Simulation summary

Formula & Symmetry & Case & Functional & Remark & Result & measured \\
\hline
ilmenite-type magnesium metasilicate & - & at 6 GPa & PBEsol & without LO-TO splitting & ω$_{max}$(Γ) 803 1/cm & MgSiO3 (R-3) at ambient pressure: highest zone-centre phonon 802 cm⁻¹ (powder, 293 K, Raman spectroscopy) \\
hexagonal Na3Sb & P63/mmc & - & PBE+D3(BJ) & - & orientationally averaged effective hole mass (harmonic average) 0.202 mₑ & - \\
hexagonal MgZnO$_2$ & P$\bar{6}$m2 & -3% equibiaxial strain in (0001), other strain components zero & optB88-vdW & - & orientationally averaged effective hole mass (harmonic average) 1.004 mₑ; ΔE vs. the undeformed cell 24.16 meV per atom; average in-plane normal stress (+ tensile, − compressive) -11.88 GPa & - \\
cubic CuNi$_2$Si & Fm$\bar{3}$m & - & PBEsol & - & mean density of states in a window of roughly ±0.2 eV centred on E$_F$ 0.515 states/eV per atom; Fermi velocity averaged over the Fermi surface 6.077 10⁵ m/s; elastic modulus C$_{11}$ 215.1 GPa; elastic modulus C$_{12}$ 216.2 GPa; elastic modulus C$_{44}$ 112.2 GPa & - \\
delafossite CuGaO2 & R-3m & +1% biaxial strain in the (0001) plane & PET-OMAD-S (machine-learned potential) & - & volume per atom 11.1 Å3/atom & unstrained CuGaO2 (R-3m): volume 11.32 Å³/atom (diffraction) \\
tetragonal GaAl$_3$N$_4$ & P$\bar{4}$m2 & +3% axial strain in the [001] direction & HSE06@PBE & - & computed direct gap E$_g$,dir 4.598 eV & Al0.75Ga0.25N (alloy, wurtzite, P63mc): band gap 5.25 eV (film, 300 K, deep-UV photoluminescence) \\
trigonal ZnHgSe$_2$ & P3m1 & - & PBEsol & - & volume per atom 25.6 Å3/atom & - \\
B1 lead monotelluride & - & +2.25% equibiaxial strain in (001), other strain components zero & PET-OMat-S (machine-learned potential) & - & ΔE vs. the undeformed cell 10.67 meV per atom; average in-plane normal stress (+ tensile, − compressive) 2.004 GPa & - \\
trigonal ZrTaCN & P3m1 & - & PBEsol & - & elastic modulus C$_{13}$ 151.9 GPa; elastic modulus C$_{33}$ 582.8 GPa; elastic modulus C$_{44}$ 131.5 GPa; Drude plasma energy ħω_p averaged over directions 4.120 eV; Drude ħω_p (ab-plane component) 3.433 eV; ω$_p$ ∥ c 5.230 eV & - \\
anatase-type tin(IV) oxide & - & - & PBEsol & without LO-TO splitting & ω$_{max}$(Γ) 724 1/cm & SnO2 (rutile, P42/mnm): highest zone-centre phonon 782 cm⁻¹ (single crystal, B2g, Raman active) \\
tetragonal Hg$_2$TeS & P$\bar{4}$m2 & - & PBE & - & volume per atom 31.7 Å3/atom & - \\
cubic dirubidium selenide & - & ε$_{biax}$ = +0.75% in the (001) plane & HSE06@PBE & - & computed band gap 2.61 eV & - \\
rhombohedral CdPbO$_3$ & R$\bar{3}$c & - & PBEsol & doubtful: the cell is unstable against strain in DFT & elastic modulus C$_{11}$ 154.7 GPa; elastic modulus C$_{12}$ 169.0 GPa; elastic modulus C$_{13}$ 67.16 GPa; elastic modulus C$_{33}$ 89.95 GPa; elastic modulus C$_{44}$ 14.58 GPa & - \\
perovskite potassium trifluoromagnesate & - & - & HSE06@PBE & - & computed band gap 9.54 eV & - \\
rhombohedral TiNb$_2$B$_6$ & R$\bar{3}$m & - & PBEsol & - & formation energy from the elements -0.92 eV atom⁻¹ & - \\
A15 V3Au & Pm-3n & - & LDA & - & computed band gap 0.00 eV & band gap 0 eV (A15, a metal, no gap) \\
tetragonal Al$_3$PSb$_2$ & I$\bar{4}$m2 & - & PET-OMAD-S (machine-learned potential) & - & volume per atom 25.9 Å3/atom & - \\
trigonal MgZnTe$_2$ & P3m1 & - & LDA & - & volume per atom 29.4 Å3/atom & - \\
zinc blende ZnSe & - & ε$_{biax}$ = +1.5% in the (001) plane & AM05 & - & computed direct gap E$_g$,dir 1.254 eV & unstrained ZnSe (cubic, F-43m): band gap 2.8 eV \\
hexagonal niobium diboride & - & - & PBEsol & - & volume per atom 9.1 Å3/atom & - \\
zinc-blende GaSb & F-43m & - & PBEsol & - & arithmetic mean of the Voigt and Reuss shear moduli 30.26 GPa; E$_{VRH}$ 75.83 GPa; elastic modulus C$_{11}$ 79.79 GPa; elastic modulus C$_{12}$ 36.85 GPa; elastic modulus C$_{44}$ 38.09 GPa; VRH Poisson's ratio 0.253 & shear modulus 34.2 GPa (isotropic average of measured elastic constants), Young's modulus 85 GPa (polycrystal, 298 K), C11 88.42 GPa (zincblende, 298 K), C12 40.33 GPa (single crystal, 293 K, ultrasonic), C44 44.4 GPa, Poisson's ratio 0.31 (zincblende) \\
rock-salt BaS & Fm-3m & - & MACE-MPA-0+D3(BJ) (machine-learned potential) & - & polycrystalline longitudinal elastic wave velocity v$_l$ 4.347 km/s; speed of sound (shear waves, polycrystal) 2.490 km/s; elastic Debye temperature θ$_D$ 257.4 K & - \\
zinc blende indium monophosphide & F$\bar{4}$3m & at 2 GPa & PBEsol+SOC & - & volume per atom 24.7 Å3/atom & InP (F-43m) at ambient pressure: volume 25.41 Å³/atom (diffraction) \\
hexagonal TaMo$_3$N$_4$ & P$\bar{6}$m2 & - & PBEsol & - & B$_0$ 374 GPa & - \\